DFT results

Within DFT (r2SCAN), Y2(SO4)3 (Pbcn) is found to have an ε∞ of 2.40, a min ω_opt(Γ) of 10 cm^-1 and a highest Γ-point phonon frequency including LO–TO splitting of 1274 cm^-1. Within DFT (r2SCAN), ThAgPO (P4/nmm) is found to have an ε∞ of 12.85, a lowest optic-mode frequency ω_opt,min of 58 cm^-1, a highest Γ-point phonon frequency including LO–TO splitting of 566 cm^-1 and an in-phase vibration frequency of Ag and its periodic replicas of 108 cm^-1. Within DFT (r2SCAN), cubic perovskite potassium zinc fluoride is found to have an ε∞ of 2.28. Measurements on it find an electronic permittivity of 2.17 (single crystal, infrared reflectivity at room temperature). M'-fergusonite holmium tantalate was studied in DFT (r2SCAN), where its ε∞ equals 4.33, its min ω_opt(Γ) equals 109 cm^-1, its highest Γ-point phonon frequency including LO–TO splitting equals 833 cm^-1 and its average polar-mode frequency ⟨ω⟩ equals 224 cm^-1. Within DFT (r2SCAN), Zn7BeSi4O16 (P2) is found to have an ε∞ of 3.20, a min ω_opt(Γ) of 100 cm^-1 and a highest Γ-point phonon frequency including LO–TO splitting of 1021 cm^-1. KGe2SbTe4 (R-3m) was studied in DFT (r2SCAN), where its ε∞ equals 22.99. Within DFT (r2SCAN), zirconium selenite (P21) is found to have an ε∞ of 3.50, a min ω_opt(Γ) of 39 cm^-1, a highest Γ-point phonon frequency including LO–TO splitting of 937 cm^-1 and an average polar-mode frequency ⟨ω⟩ of 208 cm^-1. HgAsO3 (P-31m) was studied in DFT (r2SCAN), where its ε∞ equals 4.18. LiSrLaCl6 (P3) was studied in DFT (r2SCAN), where its ε∞ equals 3.37. tantalum borate (I41/a) was studied in DFT (r2SCAN), where its ε∞ equals 5.30, its min ω_opt(Γ) equals 165 cm^-1 and its highest Γ-point phonon frequency including LO–TO splitting equals 1050 cm^-1. Within hybrid DFT (HSE06), post-perovskite CaTiO3 (Cmcm) is found to have an ε∞ of 4.75, a min ω_opt(Γ) of -183 cm^-1 and a highest Γ-point phonon frequency including LO–TO splitting of 789 cm^-1. Measurements on CaTiO3 (Pnma) find an electronic permittivity of 6 (300 K). Within DFT (r2SCAN), KAg2P (P4/nmm) is found to have an ε∞ of 8.43. Within DFT (r2SCAN), LuSBr (Pmmn) is found to have an ε∞ of 4.44. Within DFT (r2SCAN), MgBe2Br6 (Pmm2) is found to have an ε∞ of 3.16. Within DFT (r2SCAN), KLi2NbS4 (I-42m) is found to have an ε∞ of 4.36, a min ω_opt(Γ) of 90 cm^-1, a highest Γ-point phonon frequency including LO–TO splitting of 469 cm^-1 and an average polar-mode frequency ⟨ω⟩ of 173 cm^-1. AgCuThTe3 (Cmcm) was studied in DFT (r2SCAN), where its ε∞ equals 13.58. Within DFT (r2SCAN), Mg2NbN3 (P-1) is found to have an ε∞ of 7.90, a min ω_opt(Γ) of 112 cm^-1, a highest Γ-point phonon frequency including LO–TO splitting of 759 cm^-1 and an average polar-mode frequency ⟨ω⟩ of 177 cm^-1. Within DFT (r2SCAN), NaLaSe2 (R-3m) is found to have an ε∞ of 5.30, a min ω_opt(Γ) of 106 cm^-1 and a highest Γ-point phonon frequency including LO–TO splitting of 213 cm^-1. ScGaO3 (R3m) was studied in DFT (r2SCAN), where its ε∞ equals 4.14, its min ω_opt(Γ) equals 158 cm^-1 and its highest Γ-point phonon frequency including LO–TO splitting equals 720 cm^-1. Within DFT (r2SCAN), NaOH·2H2O (Amm2) is found to have an ε∞ of 2.25. NaLi(BF4)2 (Pmma) was studied in DFT (r2SCAN), where its ε∞ equals 1.75, its lowest optic-mode frequency ω_opt,min equals -44 cm^-1 and its highest Γ-point phonon frequency including LO–TO splitting equals 1194 cm^-1. Within DFT (r2SCAN), tin monoxide (Pca21) is found to have an ε∞ of 6.18. Within DFT (r2SCAN), ScNb3O6 (P6322) is found to have an ε∞ of 9.30, a lowest optic-mode frequency ω_opt,min of 85 cm^-1, a highest Γ-point phonon frequency including LO–TO splitting of 718 cm^-1, a maximum principal refractive index n_max of 3.38 and a largest principal Born effective charge of Sc of 7.22 e. NaIOF4 (I4) was studied in DFT (r2SCAN), where its ε∞ equals 1.84, its min ω_opt(Γ) equals -25 cm^-1 and its highest Γ-point phonon frequency including LO–TO splitting equals 964 cm^-1.